Simulation summary

- hexagonal GeSb₄Te₇, Na substituting for Sb (Na_Sb) (site 2 of 2), 1 in 16: r2SCAN+rVV10 length of lattice vector a 4.249 angstrom, unit-cell parameter c 23.87 angstrom, mean distance between the dopant and its 6 nearest neighbours 3.092 angstrom, relative change in volume per atom -2.015 %
- AgAu₂ in Fddd, #70, In substituting for Ag (In_Ag), 1 in 8: r2SCAN+rVV10 (remark: doubtful: it includes the strain energy of another functional's geometry) energy of substitution -0.51 eV
- GaAgOS in P2₁/c, #14: r2SCAN formation energy from the elements -1.02 eV per atom
- Sn₂ZnPdSr, (100) slab, about 9 Å thick (on the ordered crystal's own axes): MS-B86bl (remark: doubtful) electronic density of states near the Fermi level (within about 0.2 eV) 0.526 states/eV per atom
- YTaO4 in I41md: r2SCAN V/N 13.2 Å3/atom; vs experimental value: YTaO4 (P2/c): volume = 12.25 Å³/atom (diffraction)
- Sn₄SbP₂ (101̄1) surface in R3̄m, #166, 10.5 Å film: HSE06 work function Φ 4.59 eV
- ZrSiC₂ in P3m1, #156: r2SCAN-L calculated widest band gap in the vicinity of the Fermi level 0.998 eV, calculated HOMO-LUMO gap 0.998 eV
- NiTlO₃ in Pnma, #62: PBEsol electronic density of states near the Fermi level (within about 0.4 eV) 0.378 states/eV per atom, spin polarisation near the Fermi level -0.04 %, largest single-site spin moment (m_max) 0.050 μB
- NiPd₂Co (112̄0) surface in R3m, #160, 6.6 Å film: r2SCAN E_surf 1.77 J/m^2
- PdTl₂FBr₃ in Amm2, #38, S substituting for Br (S_Br) (site 1 of 2), 1 in 12: r2SCAN+rVV10 length of lattice vector a 4.017 angstrom, unit cell dimension b 8.723 angstrom, unit-cell parameter c 10.96 angstrom, d_avg (doped site to nearest atom) 2.192 angstrom, relative change in volume per atom -2.372 %
- AlSc₃N₄ in P2/m, #10: r2SCAN length of lattice vector a 5.417 angstrom, unit cell dimension b 3.117 angstrom, unit-cell parameter c 10.33 angstrom
- InAlSc₂Se₆ in Cm, #8: r2SCAN+D3(BJ) V/N 24.5 Å3/atom
- L1₂-ordered AgPt₃, Ga substituting for Pt (Ga_Pt), 3.7% Ga: PBEsol electronic density of states near the Fermi level (within about 0.4 eV) 0.805 states/eV per atom
- Zn₁₃Ni (110) surface in C2/m, #12, 12.0 Å film: BEEF-vdW (remark: doubtful: it includes the strain energy of another functional's geometry) E_surf 0.67 J/m^2
- Nb₈TaTi₂, (001) slab, about 12 Å thick (on the ordered crystal's own axes): BEEF-vdW electronic density of states near the Fermi level (within about 0.2 eV) 1.489 states/eV per atom
- Cu₄BaP₂ (110) surface in C2/m, #12, 3.8 Å film: r2SCAN calculated VBM–CBM gap 0.00 eV